| Compound | Symmetry | System | Functional | Pourbaix decomposition energy at pH 7 and 0.8 V [eV atom⁻¹] | Atomic fraction lost to dissolution or gas evolution at pH 7 and 0.8 V (excluding O and H) [%] | Pilling–Bedworth ratio for the O-containing solids formed at pH 7 and 0.8 V |
|---|---|---|---|---|---|---|
| rhombohedral Tl2BaMo2O8 | No. 166 | pH: 7 | a Pourbaix diagram (r2SCAN, with tabulated energies of ions and oxides) | 0.06 | 100 | 0.0 |